Computed values

Calculations on CaIrLa [I4mm, tetragonal] with r²SCAN yield a theoretical electronic band gap of 0.00 eV.
Calculations on cristobalite-type germanium dioxide [P41212, tetragonal] (+1.5% uniaxial strain along [100]) with PET-OMAD-S (machine-learned potential) yield a cell volume per atom of 15.0 Å³ per atom. In the lab, unstrained GeO2 (P42/mnm) shows a volume of 9.21 Å³/atom (diffraction).